Computed values

* HfTi2Si3C6 in P31m, substitutional B on the C site (next to 3 Si and 1 Ti), 16.7% B: r2SCAN lattice constant a 5.802 Å, lattice constant c 5.109 Å, mean distance from the doped site to its 4 nearest neighbours 2.089 Å, change in volume per atom 2.548 %
* trigonal Cs3Sb2Br9 in P-3m1, Pb substituting for Sb, 1 in 4: PBE lattice constant a 8.163 Å, lattice constant c 9.957 Å, mean distance from the doped site to its 6 nearest neighbours 2.966 Å, change in volume per atom 0.328 %
* Si2CGe in Pmn21, substitutional B on the C site, 25% B: PBE density of states within about 0.4 eV of the Fermi level 0.098 states/eV per atom
* hafnium oxide in Pbca, (001) slab, 15.1 Å film: HSE06@PBE calculated band gap 5.0 eV [measured: bulk HfO2 (phase not stated): band gap = 5.8 eV]
* ilmenite-type nickel titanate: PBE volume 10 Å³/atom [measured: volume = 10.08 Å³/atom (diffraction)]
* CdHgTe2 in P3m1, (11-20) slab, 4.5 Å film: PET-OMAD-S (machine-learned potential) surface energy 0.2 J/m2
* FeNiF4 in Cmmm: PBE lattice constant a 6.662 Å, lattice constant b 6.749 Å, lattice constant c 3.204 Å
* Pb2SSe in P4/nmm, (100) slab, 6.4 Å film: PBEsol electron affinity 4.0 eV
* magnesium metagermanate in C2/m, (001) slab, 12.5 Å film: PBEsol mean distance to the nearest neighbour 1.877 Å, distance between the film's outermost nuclei 10.47 Å, shortest distance between two atoms 1.743 Å
* MgZnO2 in Cm, (010) surface, 8.2 Å film: PBE electron affinity 3.5 eV
* MnCoPd2 in Pmmm: PBE magnetic moment 1.6 μB/atom
* C40 tantalum disilicide, (0001) slab, 6.6 Å film: PBE surface energy 2.3 J/m2
* hafnium titanate in P2/c: PBEsol (remark: doubtful) volume 13 Å³/atom
* CrPAs in C2/m, (100) surface, 3.6 Å film: r2SCAN (remark: doubtful: it includes the strain energy of another functional's geometry) surface energy 1.2 J/m2
* MnP-type nickel germanide, (100) slab, 10.6 Å film: PBE work function 4.6 eV
* zircon-type hafnium silicate, (110) slab, 4.6 Å film: PBEsol (remark: doubtful: it includes the strain energy of another functional's geometry) surface energy 1.5 J/m2
* MgCdTe2 in R3m, (11-20) surface, 9.2 Å film: r2SCAN mean distance to the nearest neighbour 2.761 Å, distance between the film's outermost nuclei 7.450 Å, shortest distance between two atoms 2.736 Å
* Li2AgF5 in Cmcm: PBE lattice constant a 4.637 Å, lattice constant b 10.29 Å, lattice constant c 9.707 Å, density 3.108 g/cm³, mean distance to the nearest neighbour 1.898 Å, mean distance from Ag to its 4 nearest neighbours 1.967 Å
* B3 beryllium selenide: GLLB-SC electron effective mass 0.35 m_e
* GeSb2STe3 in R3m: HSE06 (remark: doubtful: the gap is so narrow that the bands may be crossed or inverted) calculated band gap 0.0 eV
* Pt2SSe2Te in Pm, neutral Se vacancy (site 1 of 2), 24-atom cell: PBE+D3(BJ) density of states within about 0.4 eV of the Fermi level 0.360 states/eV per atom
* TaMoS4 in Pmmn, substitutional As on the S site (next to 1 Mo and 2 Ta), 1 in 16: PET-OMAD-S (machine-learned potential) (remark: doubtful: it includes the strain energy of another functional's geometry) substitution energy 2.1 eV
* Al4In2P3As3 in Cm: PBE hole mass (harmonic mean over directions) 0.225 m_e, energy of mixing from In2PAs and Al2PAs in the Cm structure 17.17 meV/atom
* Li2MgMn3O8 in R-3m: PBE calculated widest gap near the Fermi level 1.131 eV, calculated gap between filled and empty levels 1.131 eV